Calculated properties

## Ga3PBi2(100) surface in Imm2, slab thickness = 6.4 Å
DFT-LDA results
remark: doubtful
N(E) within ~0.2 eV of EF: 0.112 states/eV per atom

## monoclinic gallium oxide, mercury on the gallium site (4-fold site), 12.5% Hg doping
PBE+D3(BJ) results
total spin magnetic moment of the cell: 0.969 Bohr magnetons
largest on-site spin moment: 0.170 Bohr magnetons

## Ga3AlSb4 in P3m1, (11-20) surface, 10.8 Å film
DFT (PBEsol) results
VBM depth below vacuum: 4.8 eV

## TiS2 in P-3m1, sheet, 5 layers
rev-vdW-DF2 results
WF: 6.0 eV

## VCrCl6, 2D form
DFT (PBE) results
net spin moment: 0.6 μ_B/atom

## RuCu2Al6 in P-3m1, Mn substituting for Cu, 1 in 8
DFT (PBE) results
N(E) within ~0.4 eV of EF: 0.422 states/eV per atom
spin polarization near EF: -0.99 %
total spin magnetic moment of the cell: 2.49 Bohr magnetons
largest on-site spin moment: 2.591 Bohr magnetons

## Zr3WRu2Si3 in Amm2
PW91 results
N(E) within ~0.4 eV of EF: 0.411 states/eV per atom

## ordered NiPt3Ge0.5Si1.5 in Pm
DFT-LDA results
mean atomic volume: 14 Å³ per atom

## wurtzite CdS in P63mc, Ag substituting for Cd, 1 in 18
r2SCAN meta-GGA results
a-axis length: 4.150 Å
unit-cell parameter c: 6.778 Å
average distance from the impurity site to the 4 nearest atoms: 2.524 Å
volumetric strain based on volume per atom: -0.479 %

## CoPtGeSi(100) surface in P21, slab thickness = 4.8 Å
r2SCAN meta-GGA results
WF: 4.9 eV

## rock-salt lutetium bismuthide(001) surface in Fm-3m, slab thickness = 9.2 Å
vdW-DF-cx results
WF: 3.7 eV

## orthorhombic calcium stannate(001) surface, slab thickness = 8.4 Å
DFT (PBE) results
theoretical band gap Eg: 1.3 eV
experimental value: bulk CaSnO3 (Pnma): optical gap 4.44 eV (at an unstated temperature)

## ordered MoSe1.5Te0.5, 2D form
r2SCAN meta-GGA results
remark: doubtful
conduction band minimum below the vacuum level: 3.7 eV

## ThGeSe in I4/mmm, chlorine on the selenium site, 25% Cl doping
DFT-LDA results
N(E) within ~0.4 eV of EF: 0.298 states/eV per atom

## CoAg2Cu in P4mm
EAM (force field) results
mean atomic volume: 15 Å³ per atom

## ordered AlAs0.5Sb0.5 in R3m
DFT (PBE) results
C13: 28.69 GPa
C33: 115.0 GPa
C44: 29.36 GPa

## FeCo2 in P-3m1, (0001) surface, 18.2 Å film
DFT (PBE) results
net spin moment: 1.9 μ_B/atom

## tungsten trioxide in Pm-3m, neutral missing tungsten atom, 32-atom supercell
vdW-DF results
total spin magnetic moment of the cell: 6 Bohr magnetons
largest on-site spin moment: 0.799 Bohr magnetons

## ThSiO4 in I41/amd, neutral O vacancy, 36-atom cell
HSE06 hybrid DFT results
theoretical widest band gap in the vicinity of the Fermi level: 4.041 eV
theoretical electronic gap between occupied and empty levels: 4.041 eV

## ordered Ge0.75Si0.25 in P-6m2
DFT (PBEsol) results
theoretical electronic gap between occupied and empty levels: 0.021 eV

## B2 cobalt monosilicide, iridium on the cobalt site, 1/16 substitution
DFT (PBE) results
N(E) within ~0.4 eV of EF: 0.662 states/eV per atom
spin polarization near EF: -34.41 %
total spin magnetic moment of the cell: 8.576 Bohr magnetons
largest on-site spin moment: 0.667 Bohr magnetons

## InAlP2 in P3m1, (11-20) surface, 18.0 Å film
DFT (PBEsol) results
VBM depth below vacuum: 5.3 eV

## Ca4AsSbO in I4mm
DFT (PBE) results
electron band mass: 0.24 m_e

## lead sulfide, 2D form
DFT-LDA results
VBM depth below vacuum: 4.5 eV